Computed values

Task: estimate the PBEsol result for intermetallic CaZrBi2 (R-3m, #166) (+1.2% uniaxial strain parallel to [1-100]).
Answer: atomic volume 29.0 Å^3/atom

Task: estimate the r2SCAN result for AuGeTe4 (C2/m, #12) (+1.2% (010) biaxial strain).
Answer: atomic volume 27.4 Å^3/atom

Task: estimate the r2SCAN result for the magnesium cadmium zinc oxide Mg2CdZn2O5 (I-4m2, #119).
Answer: atomic volume 12.6 Å^3/atom

Q: What does LDA give for intermetallic Ca8AgPd3 (P422, #89)?
A: The atomic volume is 25.6 Å^3/atom.

Q: What does PBEsol give for intermetallic NbZn2Ga (P4/mmm, #123)?
A: The atomic volume is 14.7 Å^3/atom.

Task: estimate the LDA result for Zr3Ru6Sn2Ge (Immm).
Answer: atomic volume 15.7 Å^3/atom

Task: estimate the PBEsol result for intermetallic Cu5In (P2/m, #10) (remark: doubtful: it relaxed to a cell whose proportions differ from the given one's by over 8%).
Answer: atomic volume 12.9 Å^3/atom

Q: What does r²SCAN+D3(BJ) give for TiZr2S2Se4 (C2/m, #12) (+2.25% (010) biaxial strain)?
A: The atomic volume is 24.3 Å^3/atom.

Q: What does r2SCAN give for YLuPdZnO6 (R3, #146)?
A: The atomic volume is 11.6 Å^3/atom.

Task: estimate the vdW-DF3-opt2 result for intermetallic Zr3Sc2Zn (P4/mmm, #123).
Answer: atomic volume 21.2 Å^3/atom

Task: estimate the r2SCAN result for the rubidium sodium magnesium oxide RbNaMgO2 (C2/c, #15) (under 20 GPa pressure).
Answer: atomic volume 12.8 Å^3/atom

Q: What does r2SCAN give for LaSc2InN4 (Pmmm)?
A: The atomic volume is 13.6 Å^3/atom.

Task: estimate the HSE06 result for intermetallic MnRu2Sn (R-3m, #166).
Answer: atomic volume 15.0 Å^3/atom

Task: estimate the HSEsol result for intermetallic ZrNbWPd (Immm, #71).
Answer: atomic volume 16.8 Å^3/atom

Task: estimate the r²SCAN+SOC result for Ga2S2Te (Cc, #9) (+3% uniaxial strain parallel to [100]).
Answer: atomic volume 26.6 Å^3/atom

Q: What does r2SCAN give for intermetallic TiCo2Al2 (I4/mmm, #139) (under 4 GPa pressure) (remark: doubtful)?
A: The atomic volume is 13.0 Å^3/atom.

Q: What does PET-OMat-S (machine-learned potential) give for Mo3RuCN (C2, #5)?
A: The atomic volume is 12.1 Å^3/atom.

Task: estimate the r2SCAN result for intermetallic MgCd5Ir4Ag2 (I4/mmm, #139).
Answer: atomic volume 16.9 Å^3/atom

Task: estimate the PET-MAD-S 1.6 (machine-learned potential) result for Zr5TaAl3C3 (Cm).
Answer: atomic volume 16.7 Å^3/atom

Q: What does r2SCAN give for the zirconium indium carbide Zr2InC (R3m, #160)?
A: The atomic volume is 18.4 Å^3/atom.

Task: estimate the WC result for Sc3CoAl3SiGe (P-6).
Answer: atomic volume 16.4 Å^3/atom

Task: estimate the MACE-MPA-0 (machine-learned potential) result for MnAg2AuS4 (I-42m) (+1% biaxial strain in the (001) plane) (remark: doubtful: it relaxed to a cell whose proportions differ from the given one's by over 8%).
Answer: atomic volume 22.3 Å^3/atom

Q: What does N12 give for Hg2SSe (I-42d, #122)?
A: The atomic volume is 27.6 Å^3/atom.

Q: What does PET-MAD-S 1.6 (machine-learned potential) give for Ru2Ge3 (P-4c2)?
A: The atomic volume is 15.3 Å^3/atom.
In experiments on Ru2Ge3 (P-4c2), the volume is 14.76 Å³/atom (diffraction).